Calculated properties

Q: What does PET-OMat-S (machine-learned potential) give for rhombohedral CoNiSi<sub>4</sub> in R-3m?
A: The volume is 13.0 Å3/atom.

Task: estimate the r²SCAN+SOC result for cubic Ta<sub>2</sub>MoGa in Fm-3m (lattice fixed to that of Ta<sub>2</sub>MoHg).
Answer: D(E<sub>F</sub>) 1.080 states/eV per atom

Task: estimate the GGA-PBEsol result for trigonal MoVTe<sub>2</sub>Se<sub>2</sub> in P3m1 (+1.5% biaxial strain parallel to (0001)).
Answer: density of states N(E) averaged over approximately E<sub>F</sub> ± 0.2 eV 0.294 states/eV per atom, degree of spin polarisation around E<sub>F</sub> -42.07 % and largest local magnetic moment (spin contribution) 0.711 μ_B

Q: What does GGA-PBE give for La12Co6In in Im-3?
A: The E<sub>form</sub> is -0.17 eV atom⁻¹.

Q: What does PET-OMat-S (machine-learned potential) give for Co2Pd2SiGe in Pm?
A: The volume is 13.1 Å3/atom.

Task: estimate the SevenNet-0 (machine-learned potential) result for hexagonal IrCuAl<sub>2</sub> in P6<sub>3</sub>mc (uniaxial strain ∥ [1-100]: +2.4%).
Answer: volume 14.7 Å3/atom

Task: estimate the revPBE result for Sb3N5 in Cmcm.
Answer: lowest optical-branch frequency at the BZ center (negative for an imaginary mode) 68.26 1/cm

Task: estimate the LDA result for trigonal CoPO<sub>4</sub> in P3<sub>1</sub>21.
Answer: net magnetic moment μ 0.67 μB/atom

Task: estimate the MACE-MPA-0 (machine-learned potential) result for rhombohedral Mn<sub>2</sub>ZrSnO<sub>6</sub> in R3.
Answer: lowest optical-branch frequency at the BZ center (negative for an imaginary mode) 111.0 1/cm

Q: What does GGA-PBE give for cubic GeTe?
A: The ν<sub>VRH</sub> is 0.169, the polycrystalline longitudinal elastic wave velocity v<sub>l</sub> is 4.121 km/s, the transverse wave speed c<sub>T</sub> in a polycrystalline solid is 2.601 km/s and the θ<sub>D</sub>^el is 281.9 K.
In experiments on GeTe (R3m), the longitudinal speed of sound is 3.3 km/s (polycrystal, resonant ultrasound spectroscopy), the transverse speed of sound is 1.74 km/s (polycrystal, 300 K, resonant ultrasound) and the Debye temperature is 166 K (calorimetric, low-temperature limit). In experiments on GeTe (rhombohedral, R3m), the Poisson's ratio is 0.25 (ceramic, 300 K, derived from ultrasonic sound velocities).

Q: What does WC give for tetragonal Ba<sub>2</sub>ZrSnO<sub>6</sub> in P4/mmm?
A: The electron effective mass is 0.40 m0.

Task: estimate the GGA-PBE result for beta-CoAl (at 5 GPa).
Answer: density of states N(E) averaged over approximately E<sub>F</sub> ± 0.2 eV 0.377 states/eV per atom

Task: estimate the WC result for trigonal ordered AlAs<sub>0.5</sub>Sb<sub>0.5</sub> in P3m1 (remark: doubtful: the gap is so narrow that the bands may be inverted).
Answer: electron effective mass 0.10 m0

Q: What does rVV10 give for orthorhombic Pb<sub>2</sub>BiTaO<sub>6</sub> in Pmm2?
A: The lowest optical-branch frequency at the BZ center (negative for an imaginary mode) is -127.6 1/cm.

Task: estimate the r²SCAN result for tetragonal ordered Sn<sub>0.5</sub>Ge<sub>0.5</sub>Se in P4/mmm.
Answer: volume 24.8 Å3/atom

Task: estimate the GGA-PBE result for tetragonal LiBiZr<sub>2</sub>O<sub>6</sub> in P4/mmm.
Answer: E<sub>form</sub> -2.38 eV atom⁻¹

Task: estimate the GGA-PBE result for rhombohedral Zr<sub>4</sub>Ti<sub>2</sub>NbN<sub>7</sub> in R-3m (ε<sub>biax</sub> = +1% in the (0001) plane, all other strains zero).
Answer: calculated electronic band gap 0.00 eV

Task: estimate the GGA-PBEsol result for hexagonal close-packed Ti (+0.5% biaxial strain parallel to (0001)) (remark: without LO-TO splitting).
Answer: highest phonon wavenumber at q = 0 (without LO–TO splitting) 197 1/cm

Task: estimate the GGA-PBE result for tetragonal CuSnO<sub>2</sub> in I4mm.
Answer: density of states N(E) averaged over approximately E<sub>F</sub> ± 0.2 eV 0.594 states/eV per atom, mean carrier speed at the Fermi energy 2.914 10⁵ m/s and degree of spin polarisation around E<sub>F</sub> -8.34 %

Q: What does EAM (force field) give for CoNi2Cu2 in R-3m (-0.5% biaxial strain in the (10-10) plane)?
A: The E(ε) − E(0) is 0.482 meV atom⁻¹ and the avg. in-plane stress (+ = tension) is -1.363 GPa.

Q: What does r²SCAN give for orthorhombic Co<sub>2</sub>PtNi in Pmmm?
A: The density of states N(E) averaged over approximately E<sub>F</sub> ± 0.2 eV is 0.787 states/eV per atom, the mean carrier speed at the Fermi energy is 3.554 10⁵ m/s, the degree of spin polarisation around E<sub>F</sub> is -63.92 % and the largest local magnetic moment (spin contribution) is 2.026 μ_B.

Task: estimate the GGA-PBEsol result for CsCl-type LaHg in Pm-3m.
Answer: ρ 9.962 g/cm3, mean nearest-neighbour distance 3.325 Å, cell length a 3.839 Å and mean distance d<sub>avg</sub> of the 8 nearest atoms from the Hg site 3.325 Å
In experiments on it, a = 3.845 Å (CsCl type, 298 K).

Q: What does PBE+U give for orthorhombic GdRhIn<sub>4</sub> in Pmma?
A: The cell length a is 8.559 Å, the b lattice parameter is 4.381 Å and the c lattice constant is 7.428 Å.

Task: estimate the HSE06@PBE result for beta-Si<sub>3</sub>N<sub>4</sub> in P6<sub>3</sub>/m (+2.25% biaxial strain parallel to (0001)).
Answer: calculated electronic band gap 5.68 eV
As measured, unstrained Si3N4 (amorphous) has a band gap of 5.0 eV (approximate value).

Q: What does LDA give for monoclinic Y<sub>7</sub>AlN<sub>8</sub> in Cm (remark: doubtful: it includes the strain energy of another functional's geometry)?
A: The E<sub>form</sub> is -1.88 eV atom⁻¹.

Task: estimate the RPBE result for hexagonal WFe<sub>2</sub> in P6<sub>3</sub>/mmc (remark: doubtful).
Answer: density of states N(E) averaged over approximately E<sub>F</sub> ± 0.4 eV 1.109 states/eV per atom, degree of spin polarisation around E<sub>F</sub> 8.71 % and largest local magnetic moment (spin contribution) 1.313 μ_B

Task: estimate the PET-OMat-S (machine-learned potential) result for Mg4SeTe3 in P3m1 (-0.75% biaxial strain in the (0001) plane).
Answer: E(ε) − E(0) 0.728 meV atom⁻¹ and avg. in-plane stress (+ = tension) -0.481 GPa

Task: estimate the GGA-PBEsol result for trigonal BeZn<sub>3</sub>S<sub>4</sub> in P3m1.
Answer: θ<sub>D</sub>^el 397.2 K

Task: estimate the GGA-PBEsol result for rhombohedral LiInTe<sub>2</sub> in R3m (+1% biaxial strain parallel to (0001)).
Answer: cell length a 4.552 Å, c lattice constant 21.52 Å, ρ 4.862 g/cm3, mean nearest-neighbour distance 2.713 Å, shortest In–neighbor distance in the first coordination shell 2.684 Å and distance from In to its farthest first-shell neighbor 2.904 Å
When unstrained LiInTe2 (tetragonal, I-42d) is measured, the density is 4.87 g/cm³.

Q: What does GGA-PBE give for monoclinic Ta<sub>3</sub>Mo<sub>2</sub>VC<sub>6</sub> in Pm (-4.5% biaxial strain parallel to (100))?
A: The density of states N(E) averaged over approximately E<sub>F</sub> ± 0.4 eV is 0.435 states/eV per atom, the E(ε) − E(0) is 87.91 meV atom⁻¹ and the avg. in-plane stress (+ = tension) is -29.85 GPa.

Task: estimate the SevenNet-0 (machine-learned potential) result for trigonal Pb<sub>2</sub>SnSe<sub>3</sub> in P-3m1 (lattice fixed to that of Pb<sub>2</sub>SnS<sub>3</sub>).
Answer: C<sub>44</sub> 47.12 GPa, ν<sub>VRH</sub> 0.364, polycrystalline longitudinal elastic wave velocity v<sub>l</sub> 3.509 km/s, transverse wave speed c<sub>T</sub> in a polycrystalline solid 1.621 km/s and θ<sub>D</sub>^el 182.6 K

Task: estimate the MACE-MPA-0+D3(BJ) (machine-learned potential) result for cubic SrTaSbO<sub>6</sub> in F-43m.
Answer: E<sub>form</sub> -2.58 eV atom⁻¹